Calculated properties

Experiment gives C24H16S2 (P21/c) at ambient pressure a volume of 10.14 Å³/atom (293 K, diffraction). According to r²SCAN+D3(BJ), C24H16S2 (P21/c) (at 2 GPa) has a V/N of 9 A^3/atom.
At the PBEsol level, Ag2Ga2SSe3 (No. 42) shows a V/N of 20 A^3/atom.
According to PBEsol, LaYMn2Al6 intermetallic (No. 225) has a V/N of 19 A^3/atom.
At the r2SCAN level, lanthanum nickel antimonide (La2NiSb) (No. 62) shows a V/N of 28 A^3/atom.
At the r2SCAN level, lead magnesium sulfide (PbMgS2) (No. 156) shows a V/N of 28 A^3/atom.
According to SG4, molybdenum manganese arsenide (MoMnAs) (No. 215) (uniaxially strained by +1.5% along [110]) has a V/N of 15 A^3/atom.
At the LDA level, calcium copper bismuth antimonide (Ca2Cu2BiSb) (No. 115) shows a V/N of 22 A^3/atom.
At the r2SCAN level, Cs2TaOCl5 (I4mm) shows a V/N of 30 A^3/atom.
At the PET-MAD-S 1.6 (machine-learned potential) level, CsPtF6 (R-3m) (-1% uniaxial strain along [1-100]) shows a V/N of 18 A^3/atom.
At the optB86b-vdW level, TiZnCd2 intermetallic (No. 123) shows a V/N of 18 A^3/atom.
According to r2SCAN, TaNbCo3Al3 intermetallic (No. 99) (under biaxial strain of -1% in the (001) plane) has a V/N of 14 A^3/atom.
According to r2SCAN, RuNiCoGa intermetallic (No. 216) has a V/N of 12 A^3/atom.
At the rMS-RPBEl level, Tl2TaSCl5 (I4mm) shows a V/N of 34 A^3/atom.
According to r2SCAN, InAu2Bi intermetallic (No. 2) has a V/N of 24 A^3/atom.
According to PBEsol, CeLaCd3Pb3 intermetallic (No. 115) (under biaxial strain of -2.4% in the (100) plane) has a V/N of 25 A^3/atom.
At the r2SCAN level, Mn4C2PSe (P-6m2) shows a V/N of 12 A^3/atom.
According to PBEsol, lithium magnesium platinum arsenide (LiMgPtAs) (No. 216) has a V/N of 15 A^3/atom.
According to SevenNet-l3i5+D3(BJ) (machine-learned potential), C8H20AsLiO4 (No. 15) has a V/N of 8 A^3/atom.
According to PET-OMat-S (machine-learned potential), Al3Fe4GaNb4Ru4 (No. 215) has a V/N of 14 A^3/atom.
When URh2Si2 (I4/mmm) is measured, the volume is 16.10 Å³/atom (diffraction). At the r2SCAN level, uranium rhodium silicide (URh2Si2) (No. 129) (remark: doubtful) shows a V/N of 17 A^3/atom.
At the r²SCAN+D3(BJ) level, C2F2O4Xe (No. 12) shows a V/N of 16 A^3/atom.
According to SevenNet-0 (machine-learned potential), MgZr2Pt4Zn intermetallic (No. 160) (R3m atomic arrangement with 50% mixed pairs) has a V/N of 18 A^3/atom.
At the r2SCAN level, wolframite-type nickel molybdate (under biaxial strain of -1% in the (001) plane) shows a V/N of 10 A^3/atom.
According to r2SCAN, uranium cobalt phosphide (UCoP2) (No. 129) (remark: doubtful) has a V/N of 16 A^3/atom.